Calculated properties

With MACE-MPA-0 (machine-learned potential), we obtain for FeB4 in Pnnm a volume of 7.0 Å³ per atom. Experimentally, it has a volume of 7.28 Å³/atom (diffraction).

With HSE, we obtain for Rb2NaRhCl6 in P-3m1 a volume of 29.5 Å³ per atom.